Calculated properties

SrBiO5N (Cm); HSE06; calculated band gap Eg: 3.27 eV
In15HoSb16 (Cm); HSE06 (remark: 4f levels left out); calculated band gap Eg: 0.62 eV
(SF3)(BF4) (Pnma); HSE06; calculated band gap Eg: 7.58 eV
SnNa2TeO6 (P2_1/c); G0W0 with spin-orbit coupling; calculated band gap Eg: 3.73 eV
PbK2O3 (Cmc2_1); HSE06+D3; calculated band gap Eg: 2.92 eV
PbMg14FeSi8O32 (P-1); r2SCAN+U; calculated band gap Eg: 3.51 eV
In4CdAs4Se (R3m); HSE06; calculated band gap Eg: 0.37 eV
α-Ga4GeO8 (C2/m); r2SCAN+rVV10; calculated band gap Eg: 3.09 eV
SrNH (Pnma); HSE06; calculated band gap Eg: 3.10 eV
Ba2Pd (Pnma); r²SCAN; calculated band gap Eg: 0.00 eV
BaHfN2 (P4/nmm); G0W0 with spin-orbit coupling; calculated band gap Eg: 2.43 eV; vs lab value: band gap 2.17 eV (polycrystal, optical absorption edge)
Be7CdAg16Si8Te32 (I-4); HSEsol; calculated band gap Eg: 1.66 eV
C14 Laves phase Re2Dy; r²SCAN (remark: 4f levels left out); calculated band gap Eg: 0.00 eV
Sc4SeS3 (Cmmm); LDA; calculated band gap Eg: 0.00 eV
Ta8MnLa7O8N16 (P1); HSE06; calculated band gap Eg: 2.22 eV
double perovskite MnNiLu2O6; r2SCAN+U+rVV10; calculated band gap Eg: 2.17 eV; vs lab value: band gap 1.56 eV (UV-visible absorption)
W2Bi3SbO12 (P1); r2SCAN+rVV10; calculated band gap Eg: 1.92 eV
WSrN3 (P2_1/c); HSE06; calculated band gap Eg: 1.73 eV
TiHg12Mg3S16 (I-43m); HSE06; calculated band gap Eg: 0.00 eV
AgGe2Te3 (C2/m); r²SCAN; calculated band gap Eg: 0.31 eV
FeAsTe (P21/c); HSE06; calculated band gap Eg: 1.54 eV
Ti4ZnCa23O32 (Cmmm); PBE0; calculated band gap Eg: 5.88 eV
Al5Mn2Sc (I4/mmm), no spin; r²SCAN; calculated band gap Eg: 0.00 eV
Sc2MgO4 (Fd-3m); PBE0; calculated band gap Eg: 6.50 eV